First-principles data

* LiVF6 in C2/m, (010) surface, 10.8 Å film: EV93 electron affinity (EA) 6.23 eV
* Ni2AuSn2Sb2(10-11) surface in R-3m, rhombohedral, 11.0 Å thin film: OFR2 (remark: doubtful: it includes the strain energy of another functional's geometry) surface formation energy 0.67 J m-2
* FePd3 in C2/m, monoclinic, cadmium incorporated on the palladium sublattice (site 3 of 3), 1 out of 24: DFT-HSE06 DOS within ~0.4 eV of EF 0.325 states/eV per atom, spin polarization near the Fermi level -41.25 %, total spin moment ms of the cell 34.74 Bohr magnetons, maximum local spin moment 3.842 Bohr magnetons
* YCo2Ge2 in Cmme, Al substituting for Co (5-fold site), 1 in 12: DFT-r2SCAN energy of substitution 0.38 eV
* Ag12Zn3Ga in P4/mmm, tetragonal, neutral silver-site vacancy (site 4 of 5), vs. pure elements, 32 atoms/cell: optPBE-vdW (remark: doubtful: it includes the strain energy of another functional's geometry) energy of formation 0.35 eV
* perovskite CsCaH3 in Pm-3m: HSE06+BSE n(589 nm) with excitonic effects 2.072
* YTi2Ru3(110) surface in P4/mmm, tetragonal, 8.8 Å thin film: MACE-MPA-0 (machine-learned potential) surface formation energy 1.79 J m-2
* HfCo2NiSi5 in P3m1, trigonal: DFT-r2SCAN DOS within ~0.4 eV of EF 0.351 states/eV per atom
* TaB2(100) surface in I41/amd, tetragonal, 4.8 Å thin film: HISS DOS within ~0.2 eV of EF 0.236 states/eV per atom
* NaCdAs(010) surface in Pnma, orthorhombic, 8.9 Å thin film: DFT-PBEsol electron affinity (EA) 3.75 eV
* Cd5S2Se3 in C2, (100) surface, 4.7 Å film: DFT-HSE06 calculated minimum direct band gap 2.518 eV
* TiPtAl5 in P4/mmm, neutral Al vacancy (11-fold site), 28-atom cell: DFT-r2SCAN mean radial displacement of the defect's first coordination shell (positive outward) -0.034 angstrom, largest host-atom relaxation distance 0.156 angstrom
* NiAl12(001) surface in Im-3, cubic, 3.7 Å thin film: DFT (LDA) E_vac − EF 4.10 eV
* Ba4Mg5Y, (110) film, about 12 Å thick (on the ordered crystal's own axes), with Sr for the outermost Ba: vdW-DF2 E_vac − EF 3.10 eV
* W3MoS4Te4 in Cm, sheet, 2 layers: DFT (LDA) ionization energy 5.27 eV
* CuCNS in P63mc, hexagonal, selenium incorporated on the nitrogen sublattice, 1 out of 8: DFT-HSE06 calculated largest energy gap near the Fermi level 1.731 eV, calculated HOMO-LUMO gap 0.000 eV, total spin moment ms of the cell 1 Bohr magnetons, maximum local spin moment 0.360 Bohr magnetons [observed: undoped CuCNS (P63mc): band gap = 3.6 eV]
* Rb2KAt3 in P-3m1, trigonal: PET-MAD-S 1.6 (machine-learned potential) volume 54.8 A^3/atom
* B2 ScAu, hafnium incorporated on the scandium sublattice, 1 out of 16: HSE03 DOS within ~0.4 eV of EF 0.565 states/eV per atom
* Bi2InO4F in C2/m, monoclinic: DFT-HSE06 smallest interatomic separation 2.202 angstrom
* SrTcO3(100) surface in C2/m, monoclinic, 12.2 Å thin film: DFT-r2SCAN calculated minimum direct band gap 0.654 eV
* La5GaAl2 in I4/mcm, neutral Ga vacancy, 32-atom cell, from the pure elements: DFT-HSE06 (remark: doubtful: it includes the strain energy of another functional's geometry) energy of formation 1.95 eV
* SrCaMgPSb in Cmc21, orthorhombic, neutral strontium-site vacancy, 30-atom simulation cell: rMGGAC calculated largest energy gap near the Fermi level 1.606 eV, calculated HOMO-LUMO gap 0.000 eV
* InGaNAs in P3m1, trigonal: DFT-PBEsol DOS within ~0.4 eV of EF 0.097 states/eV per atom
* HgP2 in P-3m1, trigonal, neutral phosphorus-on-mercury antisite, 27-atom simulation cell: rVV10 DOS within ~0.4 eV of EF 0.166 states/eV per atom
* LiRhSe2(10-10) surface in P-3m1, trigonal, 6.5 Å thin film: DFT-PBEsol E_vac − EF 5.28 eV
* AgCu5 in Amm2: EAM (force field) (remark: without LO-TO splitting) highest-frequency Γ mode without LO–TO splitting 239 cm^-1
* TiMnO4 in Cccm, neutral O vacancy (next to 1 Mn and 2 Ti), 36-atom cell: r2SCAN+rVV10 calculated largest energy gap near the Fermi level 1.115 eV, calculated HOMO-LUMO gap 0.018 eV
* Au2AgInSb(11-20) surface in P3m1, trigonal, 8.6 Å thin film: DFT-HSE06 DOS within ~0.2 eV of EF 0.253 states/eV per atom
* Co2Ru4Ni6Cu3 in C2/m: PBEsol+DMFT calculated band gap 0.00 eV
* Sc2Zr3N4 in P-3m1, (10-10) surface, 5.6 Å film: DFT-r2SCAN DOS within ~0.2 eV of EF 0.592 states/eV per atom
* BeTe in R-3m, rhombohedral, arsenic incorporated on the tellurium sublattice, 1 out of 26: r2SCAN+D3(BJ) (remark: doubtful) energy of substitution 1.02 eV
* fluorite-type PtAl2 in Fm-3m, Fe substituting for Pt, 1 in 16: DFT-PBEsol DOS within ~0.4 eV of EF 0.422 states/eV per atom, spin polarization near the Fermi level -2.92 %, maximum local spin moment 0.946 Bohr magnetons